We ran PET-OMat-S (machine-learned potential) on AlBaLiSb$_2$ (I$\bar{4}$m2, tetragonal) (remark: without LO-TO splitting) and found that its highest Γ-point phonon frequency is 328 cm⁻¹. When Ba2CuNiGe6 (Amm2) (at 2 GPa) is calculated with r2SCAN (remark: without LO-TO splitting), the highest Γ-point phonon frequency is 218 cm⁻¹. When NaH (Fm-3m) is calculated with PET-OMAD-S (machine-learned potential) (remark: without LO-TO splitting), the highest Γ-point phonon frequency is 481 cm⁻¹. In experiments on NaH (Fm-3m), the highest zone-centre phonon is 500.3 cm⁻¹ (powder, zone-centre TO phonon). When In2AlSb3 (Cmc21) is calculated with PBEsol (remark: without LO-TO splitting), the highest Γ-point phonon frequency is 301 cm⁻¹.